When carbon on the nitrogen site in tetragonal SnMg$_2$SiN$_4$ (space group I$\bar{4}$, No. 82) (1 in 20) is calculated with PW91, the net μ$_{spin}$ per cell is 0.999 μ_B and the largest local magnetic moment (spin contribution) is 0.325 μ_B.
When the (110) facet of cubic indium nitride (InN) (space group F$\bar{4}$3m, No. 216) (3.5 Å film) is calculated with GGA-PBEsol, the surface energy is 1.2 J m-2.
We ran r²SCAN on the (110) surface of zinc-blende AlP (space group F-43m) (9.7 Å film) and found that its calculated E$_g$ is 1.4 eV. In experiments on bulk AlP (F-43m), the band gap is 2.42 eV (298 K).
When a nanosheet of tetragonal PbCdO$_2$ (space group P4mm, No. 99) (2 layers) is calculated with rev-vdW-DF2, the energy of cleavage is 0.4 J m-2.
When ordered Rb₀.₅K₀.₅Ba₃ (space group P-6m2, #187) is calculated with LDA, the formation energy per atom is 0.2 eV per atom.
When the (11-20) surface of WSiC2 (space group R3m) (9.3 Å film) is calculated with r²SCAN, the vacuum work function is 4.7 eV.
When tetragonal Ni$_2$KSe$_2$ (space group I4/mmm, No. 139) is calculated with r²SCAN, the unit cell dimension a is 3.913 Å and the c-axis length is 13.02 Å. In experiments on it, a = 3.91, c = 13.414 Å (tetragonal ThCr2Si2-type, powder, diffraction).
When half-Heusler MgAuSn (space group F-43m) is calculated with GGA-PBE, the unit cell dimension a is 6.509 Å, the D$_{calc}$ is 8.189 g/cm³, the mean nearest-neighbor separation is 2.818 Å and the average distance between Au and its 8 nearest neighbours is 2.818 Å. Experiment gives it a = 6.41 Å (filled zinc blende type).
When a neutral Se vacancy (next to 3 Cd and 1 Hg) in CdHgSe2 (space group P3m1) (36-atom cell, from the pure elements) is calculated with GGA-PBE, the energy of formation is 1.8 eV.
When the (11$\bar{2}$0) facet of hexagonal CuCo (space group P$\bar{6}$m2, No. 187) (4.9 Å film) is calculated with GGA-PBEsol, the magnetic moment per atom is 0.9 μ_B/atom.
We ran PET-OMAD-S (machine-learned potential) on monoclinic TiZrGe$_2$Si$_2$ (space group C2, No. 5) and found that its average volume per atom is 16 A^3/atom.
We ran GGA-PBEsol on a sheet of NaOH and found that its electron affinity is 1.4 eV.
When the (110) surface of Fe2CoAu (space group Pmmm) (6.4 Å film) is calculated with GGA-PBEsol, the mean nearest-neighbor separation is 2.430 Å, the film thickness measured between the outermost atomic centers is 4.432 Å and the shortest interatomic distance is 2.323 Å.
When monoclinic Sb$_4$S$_3$Te$_3$ (space group Cm, No. 8) is calculated with HSE06@PBE (remark: doubtful: the gap is so narrow that the bands may be crossed or inverted), the calculated minimum direct energy gap is 0.108 eV.
We ran HSE on orthorhombic Al$_2$InP$_2$As (space group Imm2, No. 44) and found that its calculated E$_g$ is 1.9 eV.
When orthorhombic VHfTi$_2$Ge$_4$Si$_4$ (space group C222, No. 21) is calculated with r²SCAN, the formation energy per atom is -0.4 eV per atom.
We ran PET-OMat-S (machine-learned potential) on Ga6AlIn5As3Sb9 (space group Cm) and found that its Hill-averaged shear modulus G$_H$ is 24.04 GPa, its Hill-averaged Young's modulus is 60.83 GPa, its max. Γ phonon freq. (computed cell) is 298.0 cm-1, its energy of mixing ΔE$_{mix}$ (reference states: Ga$_2$Al$_2$AsSb$_3$ and Ga$_2$In$_2$AsSb$_3$, both in space group R3m) is -1.424 meV/atom, its ν$_H$ is 0.265 and its H$_V$ (empirical estimate) is 3.631 GPa.
We ran AM05 on the (110) surface of Ba2PtH6 (space group Cmce) (5.4 Å film) and found that its surface energy is 0.5 J m-2.
We ran PET-MAD-S 1.6 (machine-learned potential) on the (110) facet of cubic PdYGe (space group F$\bar{4}$3m, No. 216) (6.8 Å film) and found that its surface energy is 1.2 J m-2.
When the (010) surface of Al2PSb (space group Cm) (10.4 Å film) is calculated with LDA, the E$_{vac}$ − E$_{VBM}$ is 5.2 eV.
We ran vdW-DF-C09 on the (010) surface of HfVSi4 (space group Amm2) (5.4 Å film) (remark: doubtful: it includes the strain energy of another functional's geometry) and found that its surface energy is 2.3 J m-2.
When neutral antisite gallium on the indium sublattice in rhombohedral IGZO (InGaZnO$_4$) (space group R3m, No. 160) (28-atom cell, from the pure elements) is calculated with GGA-PBEsol, the energy of formation is -0.2 eV.
We ran GGA-PBE on rhombohedral NbTaLi$_2$O$_6$ (space group R3, No. 146) and found that its energy of mixing ΔE$_{mix}$ (reference states: LiTaO$_3$ and LiNbO$_3$, both in space group R3c) is 2.261 meV/atom.
When a sheet of In2SeS (space group Cm) (1 layer) is calculated with PBE+D3(BJ) (remark: doubtful), the electron affinity is 4.5 eV.
When monoclinic AlSc$_3$N$_4$ (space group C2/m, No. 12) is calculated with PET-OMat-S (machine-learned potential), the formation energy per atom is -1.7 eV per atom.
When a neutral vacancy on the carbon sublattice (next to 6 Ti) in rhombohedral HfTiCN (space group R3m, No. 160) (32-atom cell) is calculated with r²SCAN, the near-Fermi-level density of states (DOS, window half-width ≈ 0.4 eV) is 0.261 states/eV per atom.
When trigonal AlTlPSb (space group P3m1, No. 156) is calculated with GGA-PBEsol, the average volume per atom is 28 A^3/atom.
We ran GGA-PBEsol on rhombohedral SnPbSTe (space group R3m, No. 160) and found that its lowest ω$_{opt}$(Γ) (< 0 if imaginary) is 35.31 cm-1.
We ran r2SCAN+D3(BJ) on a neutral Se vacancy in skippenite (Bi2Se2Te) (space group R-3m) (35-atom cell) and found that its average outward relaxation of the first-neighbor shell around the defect is -0.111 Å and its largest host-atom relaxation distance is 0.133 Å.
We ran GGA-PBEsol on the (11$\bar{2}$0) facet of hexagonal Ni$_2$SSe (space group P$\bar{6}$m2, No. 187) (5.3 Å film) and found that its mean nearest-neighbor separation is 2.255 Å, its film thickness measured between the outermost atomic centers is 3.672 Å and its shortest interatomic distance is 2.215 Å.
We ran PW91 on the (10$\bar{1}$0) facet of hexagonal close-packed ruthenium (9.3 Å film) (remark: doubtful: it includes the strain energy of another functional's geometry) and found that its surface energy is 3.1 J m-2.
We ran LDA on rhombohedral BiSbSTe$_2$ (space group R3m, No. 160) and found that its formation energy per atom is -0.2 eV per atom.